formula	space group	functional	remark	ω_max(Γ) [cm-1]	experiment
WMoGe	I-4m2	SevenNet-l3i5 (machine-learned potential)	without LO-TO splitting	231	-
anatase TiO2	I41/amd	DFT (PBEsol)	without LO-TO splitting	621	highest zone-centre phonon 639 cm⁻¹ (anatase, powder, Raman)
BaAgSb	#194	PET-OMAD-S (machine-learned potential)	without LO-TO splitting	147	-
HfRuNiSi₂	#119	DFT (PBEsol)	without LO-TO splitting	546	-
cubic BaF2	Fm-3m	DFT (LDA)	without LO-TO splitting	256	highest zone-centre phonon 240.9 cm⁻¹ (fluorite, single crystal, 300 K, Raman spectroscopy)
AlB2-type scandium diboride	#191	PET-OMAD-S (machine-learned potential)	without LO-TO splitting	767	-
HfZr2N3	I4/mmm	PET-OMat-S (machine-learned potential)	without LO-TO splitting	487	-
TaAg₃	#221	DFT (PBEsol)	without LO-TO splitting	140	-
In₃NP₂	#44	DFT (PBEsol)	without LO-TO splitting	503	-
rock-salt tin arsenide	#225	PET-MAD-S 1.6 (machine-learned potential)	without LO-TO splitting	49	-
ordered Mg₀.₅Hg₀.₅S	#115	DFT (PBEsol)	without LO-TO splitting	346	-
NiWMoAl	#216	DFT (r2SCAN)	without LO-TO splitting	309	-